DFT results

Compound, Space group, Case, Functional, Remark, Result, experimental value
tetradymite-type Sb2SeTe2, R-3m, +2.25% uniaxial strain along [11-20], PBE+D3(BJ), -, cell volume per atom 29.9 Å^3/atom, "unstrained Sb2SeTe2 (R-3m): volume = 30.32 Å³/atom (302 K, diffraction)"
KNbO3, P4mm, -, GW (G₀W₀@LDA), -, calculated minimum direct energy gap 3.869 eV, -
Cs2CdSeSO6, R3m, at 1.5 GPa, CHGNet 0.3.0 (machine-learned potential), -, cell volume per atom 18.0 Å^3/atom, -
NbWMo2S8, Imm2, "+1% biaxial strain in the (010) plane, other dimensions held", GFN1-xTB (tight binding), doubtful: it relaxed to a cell whose proportions differ from the given one's by over 8%, density of states within about 0.4 eV of the Fermi energy 0.301 states/eV per atom; elastic strain energy 2.188 meV per atom; mean in-plane stress σ∥ (positive = tensile) 1.778 GPa, -
CsTiBr3, P63/mmc, +3% biaxial strain in the (0001) plane, PBEsol, -, cell volume per atom 31.4 Å^3/atom, unstrained CsTiBr3 (P63/mmc): volume = 32.27 Å³/atom (diffraction)
ordered Si0.5Ge0.5, Pm, -, GFN1-xTB (tight binding), -, VRH shear modulus G 38.10 GPa; Young's modulus (Voigt–Reuss–Hill average) 98.07 GPa; Poisson's ratio (Voigt–Reuss–Hill average) 0.287; empirically estimated Vickers hardness 5.754 GPa; longitudinal acoustic velocity (polycrystalline average) 5.938 km s⁻¹, -
MoPtS4, P-3m1, +2% uniaxial strain along [0001], PBE+D3(BJ), -, average transverse strain -0.161 %, -
TiMo3N4, P-6m2, -, PET-OMat-S (machine-learned potential), -, formation energy from the elements -0.77 eV atom⁻¹, -
LuFe6Ge3Si3, P-6m2, spins ferromagnetic, PBE, -, magnetization M 0.54 μB per atom, -
ordered GeS0.25Se0.75, Pm, -, rVV10, -, hole conductivity effective mass (directional harmonic mean) 0.636 m₀, -
AsTaO4, Cmmm, -, GW (G₀W₀@PBE), -, calculated minimum direct energy gap 2.157 eV, -
KAlZr2O6, Amm2, -, r²SCAN, -, formation energy from the elements -3.09 eV atom⁻¹, -
MnCdTe2, P-3m1, -, PET-OMat-S (machine-learned potential), without LO-TO splitting, highest Γ-point phonon frequency 143 cm^-1, -
Hf5CN4, C2/m, -1.5% uniaxial strain along [010], PBE, -, lattice parameter a 10.75 Å; length of lattice vector b 3.175 Å; cell parameter along the c axis 7.935 Å; mass per unit volume 13.56 g/cm³; mean nearest-neighbour (NN) spacing 2.252 Å; shortest Hf–neighbor distance in the first coordination shell 2.247 Å, -
Ga2BAl3N6, P31m, +2% biaxial strain in the (0001) plane, PBEsol, -, cell volume per atom 10.1 Å^3/atom, -
ScHf3, P63/mmc, -0.8% uniaxial strain along [0001], PBE, -, average transverse strain 0.196 %, -